First-principles data

crystal & space group & case & functional & result & observed \\
\hline
double perovskite Sr$_2$CaWO$_6$ & P2$_1$/c, No. 14 & - & DFT-HSE06 & calculated E$_{gap}$ 4.65 eV & band gap 3.6 eV (powder, diffuse reflectance) \\
KInTe2 & I4/mcm & - & r²SCANh & heat of formation -0.93 eV atom⁻¹ & - \\
Ac$_4$Cu$_2$Te$_3$ & C2/m, No. 12 & - & DFT-r2SCAN & D$_{calc}$ 7.93 g/cc; E$_{compound}$ − E$_{competing}$ phases 4 meV per atom; crystal binding energy relative to isolated atoms 4.42 eV atom⁻¹; N(E$_F$) 0.62 per eV per atom & - \\
Nb$_2$Re (1 0 5) & I4/mmm, No. 139 & - & DFT-r2SCAN & surface energy σ 3.01 J/m2 & - \\
CuMgSi3N5 & Cc & - & DFT-r2SCAN & ε$_∞$ (r2SCAN) 4.94 & - \\
Ba6BiAlB6O18 & R-3 & - & r²SCAN+rVV10 & bulk modulus K 86 GPa & - \\
PbS & Cmcm & (010) surface & r²SCAN+rVV10 & IP 4.57 eV & PbS (Fm-3m): ionisation energy 5 eV (photoemission threshold) \\
Hf5Te2 & I4/mmm & - & r²SCAN+D4 & shear modulus μ 38 GPa; Young's modulus 93 GPa & - \\